Computed values

Crystal, Space group, System, Theory, Remark, E_vac − EF [eV], observed
niobium (Nb), Im-3m, "(110) surface plane, 14.0 Å film", DFT (r2SCAN), -, 4.6, work function = 4.63 eV ((110) face)
ScVSiGe (010), Pmc2_1, 10.1 Å film, DFT (PBEsol), -, 4.3, -
LaMnAs, -, "(100) thin film, about 8 Å thick (on the ordered crystal's own axes)", DFT (PBE), -, 2.6, -
Ni4As3Bi (100), Imm2, 9.2 Å film, DFT (r2SCAN), -, 4.8, -
IrAl, -, "(110) thin film, about 11 Å thick", DFT (PBE), -, 5.0, -
InGaSSe, -, "substitutional zinc impurity at the indium site in a sheet, 1 in 9", DFT (PBEsol), doubtful, 6.0, -
zirconium triselenide (ZrSe3), P2_1/m, "2D slab, 2 layers", PBE+D3(BJ), -, 5.2, -
E-phase TiNiSi (100), -, 9.1 Å film, DFT (LDA), -, 4.8, -